Formula & Space group & Theory & E_f [eV atom⁻¹] & experimental value \\
\hline
WO₃ (tungstia) & No. 13 & r²SCAN+U & -2.19 & WO3 (P21/c): formation enthalpy -842.9 kJ/mol \\
CaIn2Se4 & Cccm & HSE06+D3 & -1.10 & - \\